First-principles data

We ran DFT-r2SCAN on Cd3ZnGe4O12 [R3, no. 146] and found that its high-frequency dielectric constant ε∞ (r2SCAN) is 4.16.
We ran DFT-r2SCAN on β-vanadium oxyphosphate [Pnma, no. 62] and found that its high-frequency dielectric constant ε∞ (r2SCAN) is 4.25.
When KLaTiO4 [P4/nmm] is calculated with DFT-r2SCAN, the high-frequency dielectric constant ε∞ (r2SCAN) is 4.18.
When rutile titania is calculated with DFT-r2SCAN, the high-frequency dielectric constant ε∞ (r2SCAN) is 7.00. As measured, it has an electronic permittivity of 6.34 (average over crystal directions).
We ran DFT-r2SCAN on Rb2CO3 [P21/c] and found that its high-frequency dielectric constant ε∞ (r2SCAN) is 2.40.
We ran DFT-r2SCAN on LiBi(CO3)2 [P21/m, no. 11] and found that its high-frequency dielectric constant ε∞ (r2SCAN) is 3.61.
When Ba2ZnSb2 [Ibam, no. 72] is calculated with DFT-r2SCAN, the high-frequency dielectric constant ε∞ (r2SCAN) is 10.16.
When NaLi2AlAs2 [I-42d, no. 122] is calculated with DFT-r2SCAN, the high-frequency dielectric constant ε∞ (r2SCAN) is 7.13.
When RbSmSe2 [R-3m] is calculated with DFT-r2SCAN, the high-frequency dielectric constant ε∞ (r2SCAN) is 5.03.
When zinc cyanamide [I-4m2, no. 119] is calculated with DFT-r2SCAN, the high-frequency dielectric constant ε∞ (r2SCAN) is 3.43.
When Ba3Ti3O6(BO3)2 [P31m, no. 157] is calculated with DFT-r2SCAN, the high-frequency dielectric constant ε∞ (r2SCAN) is 4.33.
We ran DFT-r2SCAN on RbMo2SbO8 [P2/c, no. 13] and found that its high-frequency dielectric constant ε∞ (r2SCAN) is 3.74.
We ran DFT-r2SCAN on Ga3Te4Cl [Cm, no. 8] and found that its high-frequency dielectric constant ε∞ (r2SCAN) is 7.54.
When NaSbBr2F2 [P-1, no. 2] is calculated with DFT-r2SCAN, the high-frequency dielectric constant ε∞ (r2SCAN) is 3.55.
We ran DFT-r2SCAN on Cs3KHBr5 [P63/m, no. 176] and found that its high-frequency dielectric constant ε∞ (r2SCAN) is 2.87.
When LiYSe2 [R-3m, no. 166] is calculated with DFT-r2SCAN, the high-frequency dielectric constant ε∞ (r2SCAN) is 6.08.
When SrLa4Ti4O15 [P3c1] is calculated with DFT-r2SCAN, the high-frequency dielectric constant ε∞ (r2SCAN) is 5.41.
When RbAgO [I4/mmm, no. 139] is calculated with DFT-r2SCAN, the high-frequency dielectric constant ε∞ (r2SCAN) is 3.62.
When WMoTe4 [P-6m2, no. 187] is calculated with DFT-r2SCAN, the high-frequency dielectric constant ε∞ (r2SCAN) is 16.66.
When lead(II) iodide [Fd-3m, no. 227] is calculated with DFT-r2SCAN, the high-frequency dielectric constant ε∞ (r2SCAN) is 5.38. In experiments on PbI2 (2H, P-3m1), the electronic permittivity is 5.9 (along c).
When aluminium tantalate [Cmmm, no. 65] is calculated with DFT-r2SCAN, the high-frequency dielectric constant ε∞ (r2SCAN) is 4.27.
We ran DFT-r2SCAN on K4MgCl6 [R-3c, no. 167] and found that its high-frequency dielectric constant ε∞ (r2SCAN) is 2.40.
We ran DFT-r2SCAN on PbSb2O6-type calcium metaantimonate [P-31m, no. 162] and found that its high-frequency dielectric constant ε∞ (r2SCAN) is 3.37.
We ran DFT-r2SCAN on P4S [Amm2, no. 38] and found that its high-frequency dielectric constant ε∞ (r2SCAN) is 7.70.